DFT results

At the revPBE+D3 level, Cs$_2$W$_3$O$_9$(TeO$_3$) (P6$_3$) shows a modulus of elasticity in shear (isotropic) of 28.0 GPa, an isotropic Young's modulus of 70.5 GPa, a Poisson's ratio (polycrystalline average) of 0.261, an elastic stiffness coefficient c$_{11}$ of 139 GPa, an elastic stiffness coefficient c$_{12}$ of 54.9 GPa and an elastic stiffness coefficient c$_{13}$ of 25.4 GPa.

When Mn3Al2Si3O12 (Ia-3d) is measured, the shear modulus is 96.3 GPa (Brillouin scattering), the Poisson's ratio is 0.274 (garnet, single crystal, 298 K, Hill average of single-crystal constants, resonance), the C11 is 309.5 GPa (spessartite, garnet, single crystal, 298 K, 95 mol% spessartite) and the C12 is 114 GPa (295 K, Brillouin scattering). According to vdW-DF2, spessartine garnet Mn$_3$Al$_2$Si$_3$O$_{12}$ has a modulus of elasticity in shear (isotropic) of 79.2 GPa, an isotropic Young's modulus of 202 GPa, a Poisson's ratio (polycrystalline average) of 0.277, an elastic stiffness coefficient c$_{11}$ of 260 GPa, an elastic stiffness coefficient c$_{12}$ of 96.1 GPa and an elastic stiffness coefficient c$_{13}$ of 96.1 GPa.

Measurements on ZrCoSb (F-43m) find a Young's modulus of 201 GPa. According to optB86b-vdW, half-Heusler ZrCoSb (F$\bar{4}$3m) has a modulus of elasticity in shear (isotropic) of 80.6 GPa, an isotropic Young's modulus of 204 GPa, a Poisson's ratio (polycrystalline average) of 0.262, an elastic stiffness coefficient c$_{11}$ of 279 GPa, an elastic stiffness coefficient c$_{12}$ of 74.4 GPa and an elastic stiffness coefficient c$_{13}$ of 74.4 GPa.

Measurements on CuInSe2 (I-42d) find a shear modulus of 21.81 GPa (polycrystal, 295 K, from pulse-echo speeds of sound), a Young's modulus of 58.94 GPa (polycrystal, 295 K, from pulse-echo speeds of sound) and a Poisson's ratio of 0.35 (polycrystal, 295 K, from pulse-echo speeds of sound). According to PBE+D3, α-CuInSe$_2$ has a modulus of elasticity in shear (isotropic) of 21.2 GPa, an isotropic Young's modulus of 57.0 GPa, a Poisson's ratio (polycrystalline average) of 0.343, an elastic stiffness coefficient c$_{11}$ of 76.5 GPa, an elastic stiffness coefficient c$_{12}$ of 52.2 GPa and an elastic stiffness coefficient c$_{13}$ of 52.3 GPa.